{"compound": "ordered Sn0.5Ge0.5Se", "space_group": "Cm", "method": "B3PW91", "remark": "doubtful: the step to a band edge, which was taken from another method's bands, may not hold here", "calculated band gap [eV]": 0.30}
{"compound": "BaAg2S2", "space_group": "P-3m1", "method": "DFT (PBEsol)", "cell length a [Å]": 4.314, "lattice parameter c [Å]": 7.148, "ρ [g/cm^3]": 6.012, "⟨d_NN⟩ [Å]": 2.715, "shortest S–X distance (X in the first shell) [Å]": 2.616, "distance from S to its farthest first-shell neighbor [Å]": 2.628, "experimental value": "a = 4.386, c = 7.194 Å (diffraction)"}
{"compound": "HfNbNi6", "space_group": "P-6m2", "method": "DFT (PBEsol)", "V/N [A^3/atom]": 12.1}
{"compound": "VMn2Al", "space_group": "P4/mmm", "method": "DFT-LDA", "remark": "doubtful", "magnetic moment [μ_B/atom]": 0.48, "experimental value": "VMn2Al (L2_1, Fm-3m): saturation moment per atom 0.455 μB"}
{"compound": "ZrSiC2", "space_group": "R3m", "system": "+3.6% equibiaxial strain in (0001), other strain components zero", "method": "DFT (PBEsol)", "remark": "doubtful", "static ε_r": 20.2}
{"compound": "HgCuC2O6", "space_group": "R-3", "method": "revPBE", "magnetic moment [μ_B/atom]": 0.10}
{"compound": "SnSiO4", "space_group": "Cmmm", "method": "DFT (PBEsol)", "remark": "without LO-TO splitting", "ω_max(Γ) [cm⁻¹]": 826}
{"compound": "ordered Ba0.5Ca0.5TiO3", "space_group": "P4mm", "system": "uniaxial [110] strain of +2%", "method": "DFT (PBE)", "cell length a [Å]": 3.952, "lattice parameter c [Å]": 8.186, "ρ [g/cm^3]": 4.795, "⟨d_NN⟩ [Å]": 2.055, "shortest Ca–X distance (X in the first shell) [Å]": 2.553, "distance from Ca to its farthest first-shell neighbor [Å]": 2.826}
{"compound": "scandium niobium oxide (ScNbO4)", "space_group": "P-4m2", "system": "at 3 GPa", "method": "GW (G₀W₀@PBE)", "calculated band gap [eV]": 2.93, "experimental value": "ScNbO4 (monoclinic wolframite-type, P2/c) at ambient pressure: band gap 4.8 eV (powder, UV-vis diffuse reflectance)"}
{"compound": "gold scandium tin oxide (AuScSn2O6)", "space_group": "Pmm2", "system": "at 5 GPa", "method": "DFT (PBEsol)", "cell length a [Å]": 3.942, "b lattice parameter [Å]": 8.228, "lattice parameter c [Å]": 3.952, "ρ [g/cm^3]": 7.453, "⟨d_NN⟩ [Å]": 2.026, "shortest Au–X distance (X in the first shell) [Å]": 2.111}
{"compound": "GaBiO4", "space_group": "P3121", "method": "r2SCAN meta-GGA", "remark": "doubtful", "hole effective mass (harmonic mean over directions) [m0]": 4.601}
{"compound": "potassium antimonide (K3Sb)", "space_group": "Fm-3m", "system": "at 2 GPa", "method": "r2SCAN meta-GGA", "lowest zone-center optical phonon frequency (negative if imaginary) [cm⁻¹]": 79.21}
{"compound": "2H delafossite CuInO2", "method": "DFT (PBE)", "cell length a [Å]": 3.360, "lattice parameter c [Å]": 11.64, "ρ [g/cm^3]": 6.138, "⟨d_NN⟩ [Å]": 1.938}
{"compound": "PbSe", "system": "sheet, on the lattice of SnSe", "method": "DFT (PBEsol)", "⟨d_NN⟩ [Å]": 2.813, "height difference Δz between the highest and lowest atoms [Å]": 2.845, "average Pb-site bond length (5 nearest neighbors) [Å]": 2.961}
{"compound": "rutile-type CuF2", "space_group": "P4_2/mnm", "method": "DFT (PBEsol)", "magnetic moment [μ_B/atom]": 0.33}
{"compound": "Bi2Sb2As3Br3", "space_group": "Cm", "system": "uniaxial [010] strain of -3.6%", "method": "PBE+D3(BJ)", "V/N [A^3/atom]": 28.0}
{"compound": "strontium gallium aluminum germanide (Sr2GaAl2Ge)", "space_group": "Pmm2", "system": "-0.75% (100) biaxial strain", "method": "DFT (PBEsol)", "V/N [A^3/atom]": 25.3}
{"compound": "Sb3B5N8", "space_group": "Pmm2", "system": "at 1 GPa", "method": "LAK", "calculated band gap [eV]": 0.00}
{"compound": "In4NAs2Sb", "space_group": "Pmm2", "method": "DFT (PBEsol)", "V/N [A^3/atom]": 25.8}
{"compound": "ordered BaSi1.5Ge0.5", "space_group": "Imm2", "system": "under uniaxial strain of +3% in the [010] direction, other dimensions fixed", "method": "r2SCAN meta-GGA", "D(E) averaged from about 0.2 eV below to about 0.2 eV above E_F [states/eV per atom]": 0.313}
{"compound": "Zn4Bi2S", "space_group": "P4/mmm", "method": "PET-MAD-S 1.6 (machine-learned potential)", "V/N [A^3/atom]": 24.5}
{"compound": "indium gallium phosphide (InGa5P6)", "space_group": "Cm", "method": "HSE06@PBE", "calculated band gap [eV]": 1.80}
{"compound": "Hf3ZrO8", "space_group": "P-4m2", "system": "+1% biaxial strain in the (100) plane", "method": "WC", "calculated smallest direct gap [eV]": 4.221}
{"compound": "Mg5Zn3Se6Te2", "space_group": "P1", "system": "P1 order with 58% unlike pairs", "method": "PBE0@PBE", "calculated band gap [eV]": 3.32}
{"compound": "Ta2V3CN4", "space_group": "I4/mmm", "method": "DFT (PBEsol)", "V/N [A^3/atom]": 9.5}
{"compound": "WSeTe", "system": "two-dimensional structure, +1% in-plane biaxial strain", "method": "PET-OMat-S (machine-learned potential)", "lowest zone-center optical phonon frequency (negative if imaginary) [cm⁻¹]": 135.7}
{"compound": "ordered In0.5Al0.5As0.5Sb0.5", "space_group": "R3m", "method": "DFT (PBE)", "remark": "doubtful", "D(E) averaged from about 0.2 eV below to about 0.2 eV above E_F [states/eV per atom]": 0.045}
{"compound": "calcium zinc phosphide (CaZn2P2)", "space_group": "P-3m1", "system": "-1.5% (10-10) biaxial strain", "method": "DFT (PBEsol)", "V/N [A^3/atom]": 18.1, "experimental value": "unstrained CaZn2P2 (P-3m1): volume 19.31 Å³/atom (diffraction)"}
{"compound": "tetragonal Pt2Si", "method": "DFT (PBEsol)", "lowest zone-center optical phonon frequency (negative if imaginary) [cm⁻¹]": 137.6}
{"compound": "γ-TiCu", "space_group": "P4/nmm", "method": "DFT (PBE)", "D(E) averaged from about 0.2 eV below to about 0.2 eV above E_F [states/eV per atom]": 0.624, "mean magnitude of the group velocity on the Fermi surface [10⁵ m/s]": 3.793}
{"compound": "ordered In0.25Al0.75", "space_group": "Cmmm", "method": "WC", "D(E) averaged from about 0.2 eV below to about 0.2 eV above E_F [states/eV per atom]": 0.399, "mean magnitude of the group velocity on the Fermi surface [10⁵ m/s]": 11.62, "G_VRH [GPa]": 15.48, "polycrystalline Young's modulus (Hill) [GPa]": 42.82, "isotropic Poisson ratio (VRH)": 0.383, "polycrystalline longitudinal elastic wave velocity v_l [km/s]": 4.346}
{"compound": "titanium palladium silicide (TiPdSi2)", "space_group": "Pmc2_1", "system": "+2% (010) biaxial strain", "method": "DFT (PBE)", "calculated band gap [eV]": 0.00}